Computed values

crystal & symmetry & case & functional & remark & result & expt. \\
\hline
YPbPS & P4/mmm & neutral S antisite on the P site, cell size N_atoms = 32 & DFT (LDA) & - & density of states within about 0.4 eV of the Fermi energy 0.123 states/eV per atom & - \\
SnGeBi4Se8 & - & two-dimensional crystal & revTPSS & doubtful & vacuum work function 5.6 eV & - \\
In2AlSb3(100) & I-4m2 & 4.6-Å-thick slab & DFT-PBE & - & VBM depth below vacuum 4.8 eV & - \\
PbSn4Te5(110) & I4/mmm & 12.9-Å-thick slab & DFT-PBEsol & doubtful: it includes the strain energy of another functional's geometry & surface energy γ 0.2 J/m^2 & - \\
Li & - & (110) surface slab, about 11 Å thick, with cadmium in place of the outermost lithium & DFT-r2SCAN & - & density of states within about 0.2 eV of the Fermi energy 0.483 states/eV per atom & - \\
beta-SnTe & - & neutral Sn antisite on the Te site, supercell of 32 atoms, under tellurium-rich conditions & DFT (LDA) & - & ΔE_f 1.7 eV & - \\
cubic perovskite SrSiO3 & - & Sb-for-Si substitution, 1/8 substitution & DFT-r2SCAN & - & a-axis length 3.733 Å; average distance from the impurity site to the 6 nearest atoms 2.032 Å; change in cell volume per atom 5.896 % & - \\
MoTe4Br & P-1 & - & DFT (LDA) & - & calculated band gap E_g 0.6 eV & - \\
NbZrTi2Si4 & Pm & Ge-for-Si substitution (site 1 of 4), dopant: Ge, 25% & DFT (LDA) & - & density of states within about 0.4 eV of the Fermi energy 0.446 states/eV per atom & - \\
ScN & - & (001) surface slab, about 14 Å thick, with indium in place of the outermost scandium & DFT-PBE & - & E_vac − E_CBM 3.8 eV & - \\
Ti3NiSi4 & Pm & As-for-Si substitution (next to 2 Ni, 3 Si and 4 Ti), dopant: As, 25% & DFT-PBE & - & density of states within about 0.4 eV of the Fermi energy 0.612 states/eV per atom & - \\
SrMgO2 & Pnma & (001) surface, 16.3 Å film & DFT-PBEsol & - & nearest-neighbor distance averaged over all atoms 2.112 Å; geometric slab thickness excluding atomic radii 15.06 Å; smallest interatomic separation 1.874 Å & - \\
Al6As2PSb3 & Cm & - & DFT-HSE06 & - & calculated band gap E_g 1.1 eV & - \\
HfVO4(010) & Cmmm & 6.6-Å-thick slab & HSEsol & - & maximum site-projected spin moment 0.795 μB & - \\
η-AuSn4(001) & Ccce & 10.0-Å-thick slab & DFT-PBEsol & - & surface energy γ 0.7 J/m^2 & - \\
BaSrZrTiO6 & I-4 & - & DFT-PBEsol & - & calculated band gap E_g 2.5 eV & - \\
GaAlNP(11-20) & P3m1 & 7.0-Å-thick slab & HSE03 & - & E_vac − E_CBM 3.7 eV & - \\
β-NaS & P6_3/mmc & neutral vacant Na site (site 2 of 2), supercell of 32 atoms, under sodium-rich conditions & PBE+D3(BJ) & doubtful: it includes the strain energy of another functional's geometry & ΔE_f 2.6 eV & - \\
Ta2Mo3(010) & Fmmm & 4.6-Å-thick slab & DFT-r2SCAN & - & density of states within about 0.2 eV of the Fermi energy 1.161 states/eV per atom & - \\
HfNbCN & R3m & neutral C antisite on the N site, 28-atom supercell, referenced to the pure elements & DFT-PBE & - & ΔE_f 1.2 eV & - \\
WMo3Pt2Ag2 & Pm & - & DFT-PBE & doubtful: it includes the strain energy of another functional's geometry & formation enthalpy 0.2 eV atom⁻¹ & - \\
BaAlSi(11-20) & P-6m2 & 6.4-Å-thick slab & DFT-PBEsol & doubtful & density of states within about 0.2 eV of the Fermi energy 0.429 states/eV per atom & - \\
Ru(110) & Fm-3m & 9.4-Å-thick slab & DFT-PBE & - & vacuum work function 4.3 eV & Ru (hcp, P63/mmc): work function = 4.71 eV (298 K) \\
SnPb2Ge8Si3 & Cm & - & DFT-PBE & - & mean separation ⟨d⟩ between tin and its 4 closest neighbors 2.809 Å; mean separation ⟨d⟩ between lead and its 4 closest neighbors 2.760 Å & - \\
ScGaAl2O6 & R3 & - & DFT-r2SCAN & - & bulk modulus 224 GPa & - \\
L12 PtCu3(111) & - & 4.3-Å-thick slab & WC & doubtful: it includes the strain energy of another functional's geometry & surface energy γ 1.9 J/m^2 & - \\
LuGa3 & Pm-3m & (111) surface, 12.2 Å film & DFT-PBE & - & vacuum work function 4.1 eV & - \\
HfGeSi4N8 & R3m & - & GFN1-xTB (tight binding) & - & volume per atom 10 Å³ per atom & - \\
orthorhombic PtSi & Pnma & (001) surface, 11.9 Å film & DFT-PBEsol & - & surface energy γ 1.7 J/m^2 & - \\
zircon-type ScPO4 & I4_1/amd & - & SevenNet-l3i5+D3(BJ) (machine-learned potential) & - & volume per atom 11 Å³ per atom & volume = 10.43 Å³/atom (diffraction) \\
CdZnGeS4 & Imma & - & DFT-r2SCAN & - & volume per atom 20 Å³ per atom & - \\
Mn2AlB2 MAB phase & - & Fe-for-Mn substitution, 1/10 substitution & DFT-PBEsol & - & substitution energy E_sub 0.2 eV & - \\